First-principles data

As measured, Co (Fm-3m) has a volume of 11.17 Å³/atom (diffraction). We ran EAM (force field) on tetragonal cobalt in I4/mmm (remark: doubtful) and found that its mean atomic volume is 11.1 Å³ per atom. We ran r2SCAN on monoclinic GaMg in C2/m (uniaxial [001] strain of +1.6%) and found that its theoretical E_gap is 0.00 eV. We ran r2SCAN+rVV10 on trigonal WHf₂Se₃Te₃ in P3m1 and found that its enthalpy of formation is -0.88 eV/atom. We ran PBEsol on rhombohedral B₂AsBi in R3m (uniaxial [112̄0] strain of -2%) and found that its mean atomic volume is 16.6 Å³ per atom. We ran HSE06+D3 on tetragonal SiH₈ in I4̄m2 (at p = 0.5 GPa) and found that its unit-cell edge length a is 5.165 Å, its unit-cell edge length c is 7.173 Å, its D_calc is 0.627 g/cc, its average nearest-neighbour interatomic distance is 1.154 Å, its shortest Si–X distance (X in the first shell) is 1.481 Å and its longest Si–neighbour distance in the first coordination sphere is 1.481 Å. When cubic AlSc₃O in Pm3̄m (under biaxial strain of -1.5% in the (111) plane) is calculated with r2SCAN-L, the mean atomic volume is 16.3 Å³ per atom. When trigonal Sn₆GeSi₅ in P3m1 (under biaxial strain of +0.75% in the (112̄0) plane) is calculated with GFN1-xTB (tight binding), the mean atomic volume is 27.8 Å³ per atom. When monoclinic Zn₄K₂Cs₂Sb₃P in Cm (uniaxial [001] strain of +2.4%) is calculated with HSE12, the theoretical Eg^dir is 0.900 eV. When Ti2S2SeTe in Cm is calculated with rev-vdW-DF2, the mean atomic volume is 21.7 Å³ per atom. When MgTaPd2 in Cmmm is calculated with TM, the N(E) within ~0.2 eV of EF is 0.658 states/eV per atom. We ran PET-OMat-S (machine-learned potential) on tetragonal Cu₂NiCo₃ in P4mm (under biaxial strain of -0.5% in the (001) plane) and found that its strain energy is 0.360 meV per atom and its mean in-plane stress σ∥ (positive = tensile) is -1.043 GPa. We ran SG4 on monoclinic Ga₂MgSiAs₄ in C2 and found that its mean atomic volume is 22.9 Å³ per atom.